DFT results

formula; symmetry; system; functional; remark; volume [Å³/atom]; experimental value
ordered Sn0.5Ge0.5O2; Cmmm; -; DFT (r2SCAN); -; 10.7; -
C16H22Br6F2N2Sn; P-1; -; SevenNet-l3i5+D3(BJ) (machine-learned potential); -; 12.0; volume = 12.91 Å³/atom (296 K, diffraction)
SrMnCl4; P2/m; FM configuration; DFT (LDA); -; 23.6; -
RuCo3Ag; R3m; -; DFT (r2SCAN); -; 12.9; -
ordered Zn0.75Hg0.25Se; Pmm2; -; SevenNet-l3i5 (machine-learned potential); -; 25.3; -
niobium monotelluride; P63/mmc; -; DFT (LDA); -; 20.4; -
HgReF6; R-3; -; DFT-PBEsol; doubtful; 18.9; -
Ba2MnP2O8; C2/m; -; CHGNet 0.3.0 (machine-learned potential); -; 17.1; Ba2MnP2O8 (P21/c): volume = 14.89 Å³/atom (diffraction)
AgAuNiSn; P3m1; 5 GPa; hybrid DFT (HSE06); -; 16.8; -
Nb15V; Cmmm; -; PET-OMat-S (machine-learned potential); -; 18.0; -
H-phase Ti2AlN; -; (11-20) in-plane biaxial strain of -1.5%; MACE-MPA-0 (machine-learned potential); -; 12.9; -
MgSnCl6; P312; -; hybrid DFT (HSE06); -; 23.5; -
ε-niobium nitride; P63/mmc; 1.5 GPa; TM; -; 10.7; NbN (Fm-3m) at ambient pressure: volume = 10.57 Å³/atom (diffraction)
barium hexafluorozirconate; Fm-3m; (110) in-plane biaxial strain of -1.5%; DFT (r2SCAN); -; 24.1; unstrained BaZrF6 (Cmme): volume = 15.02 Å³/atom (293 K, diffraction)
lead dioxide; I41/amd; -; hybrid DFT (HSE06); -; 15.7; PbO2 (P42/mnm): volume = 13.88 Å³/atom (diffraction)
SrGeV2O8; P-3; -; DFT (r2SCAN); -; 13.6; -